Simulation summary

AgAu₂InSn₂ in P4̄m2 by TM -> volume 22.6 Å³/atom
HgPb₄S₅ in R3̄m by DFT-PBEsol -> volume 24.5 Å³/atom
titanite-type CaGe2O5 in C2/c, +2.4% biaxial strain in the (100) plane by rigid-ion Morse (force field) -> volume 12.2 Å³/atom; vs experimental value: unstrained CaGe2O5 (P1): volume = 11.28 Å³/atom (diffraction)
Sr₃Ga₂As₄ in C2/c, +1.6% biaxial strain in the (100) plane by DFT (r2SCAN) -> volume 27.7 Å³/atom
ordered GaP₀.₄As₀.₂Sb₀.₄ in R3m by DFT-PBEsol -> volume 23.9 Å³/atom
β-HgS in F4̄3m, +1.2% uniaxial strain along [110] by DFT-PBEsol -> volume 25.6 Å³/atom; vs experimental value: unstrained HgS (F-43m): volume = 25.05 Å³/atom (diffraction)
Zr₃NiO in Cmcm, -2% biaxial strain in the (001) plane by DFT-PBEsol -> volume 15.2 Å³/atom
Hf2Co in I4/mcm by hybrid DFT (HSE06) -> volume 17.9 Å³/atom
Nb₄Mn₂Ir₄NiPtAl₄ in I4̄2m by DFT (r2SCAN) -> volume 14.5 Å³/atom
LaAgSeSO₈ in P3m1 by DFT-PBEsol -> volume 15.6 Å³/atom
NiAs-type PtSb in P6₃/mmc by PET-OMat-S (machine-learned potential) -> volume 21.4 Å³/atom; vs experimental value: volume = 20.20 Å³/atom (diffraction)
ordered Mg₂Sc₃Hf₀.₅Zr₀.₅ in I4/mmm, +2% biaxial strain in the (001) plane by hybrid DFT (HSE06) -> volume 23.9 Å³/atom
BeCd₃S₂Se₂ in R3m by DFT-PBEsol -> volume 23.6 Å³/atom
Ga₂Sn₄BiAs in Aem2 by DFT-PBEsol -> volume 31.1 Å³/atom
delafossite AgInO2 in R-3m, -3% biaxial strain in the (11-20) plane by GAM -> volume 15.4 Å³/atom; vs experimental value: unstrained AgInO2 (R-3m): volume = 14.63 Å³/atom (diffraction)
Mg₃Zn₃Se₂Te₄ in P3m1 by MACE-MPA-0 (machine-learned potential) -> volume 29.8 Å³/atom
ordered In₀.₂Ga₀.₈N in Cm by DFT-PBEsol -> volume 12.1 Å³/atom
W₅Ta in P4/mmm by PET-MAD-S 1.6 (machine-learned potential) -> volume 16.2 Å³/atom
Ta₂WGe₂ in P4/mbm by r²SCAN+SOC -> volume 16.0 Å³/atom
Ru₄PtNi in Cm, Cm order with 50% unlike pairs by MACE-MPA-0 (machine-learned potential) -> volume 13.7 Å³/atom
CaMgPb₂P₄ in Aem2 by DFT (r2SCAN) -> volume 28.8 Å³/atom
Sn3Si3C8 in R3m by PET-MAD-S 1.6 (machine-learned potential) -> volume 12.2 Å³/atom
YBi3Mo4N12 in C2 by vdW-DF3-opt2 -> volume 15.6 Å³/atom
Y₂Cr₂CSi₂ in C2/m by DFT (r2SCAN) -> volume 15.9 Å³/atom